TiSiO₄ [I4̄m2, #119] was studied in r²SCANh+SOC, where its calculated minimum direct band gap equals 3.702 eV.
Within B1WC, MgZnO₂ [Pmmn, #59] (+0.75% biaxial strain in the (100) plane) is found to have a calculated minimum direct band gap of 4.362 eV. In experiments on MgZnO2 (alloy, P63mc), the band gap is 4.5 eV (film).
CsCu₂F₃ [Immm, #71] was studied in r2SCAN, where its calculated minimum direct band gap equals 0.893 eV.
PbS₂ [I4/mcm, #140] (+3.6% uniaxial strain along [100], other dimensions held) was studied in HSE06, where its calculated minimum direct band gap equals 1.357 eV, its strain energy equals 7.150 meV atom⁻¹ and its σ_uniaxial (tensile > 0) equals 2.563 GPa.
Within r2SCAN, K₂GeF₂Cl₄ [I4/mmm, #139] is found to have a calculated minimum direct band gap of 3.630 eV.
Within OFR2, ScIn2AlN4 [Cmmm] (at 6 GPa) is found to have a calculated minimum direct band gap of 1.302 eV.
Within DD-RSH-CAM, BaZnO₂ [Cmcm, #63] is found to have a calculated minimum direct band gap of 5.081 eV.
Mg4ZnCdS6 [C2/m] (at 10 GPa) was studied in PBEsol+D3(BJ), where its calculated minimum direct band gap equals 1.665 eV.
Within GW (G0W0 from HSE06), Tl₂SCl₄IBr [I4mm, #107] is found to have a calculated minimum direct band gap of 3.383 eV.
Within HSE06, rock-salt ScN [Fm-3m] (-1.5% biaxial strain in the (110) plane) is found to have a calculated minimum direct band gap of 1.849 eV, a strain energy of 8.346 meV atom⁻¹ and a mean in-plane stress σ∥ (positive = tensile) of -8.066 GPa. Experimentally, unstrained ScN (rock-salt, Fm-3m) has a smallest direct gap of 2.1 eV.
Sr2AlNbO6 [I4/m] (+2.4% uniaxial strain along [110], other dimensions held) was studied in PBEsol, where its calculated minimum direct band gap equals 2.958 eV.
Within PBEsol, MgHg₂Te₃ [Cmc2₁, #36] is found to have a calculated minimum direct band gap of 0.311 eV.
Cs₄Cu₄Te₃Se [Cm, #8] (-3% uniaxial strain along [100]) was studied in HSE06, where its calculated minimum direct band gap equals 2.588 eV.
Within B3PW91, HfSn₃S₆Se₂ [C2/m, #12] is found to have a calculated minimum direct band gap of 1.629 eV.
Within HSE06, AgCuCdSiSe₄ [I4̄, #82] (+3.6% uniaxial strain along [110]) is found to have a calculated minimum direct band gap of 1.227 eV, a strain energy of 5.744 meV atom⁻¹ and a σ_uniaxial (tensile > 0) of 2.110 GPa.
Within r2SCAN, chalcopyrite CuBSe₂ (+3% uniaxial strain along [110]) is found to have a calculated minimum direct band gap of 1.571 eV.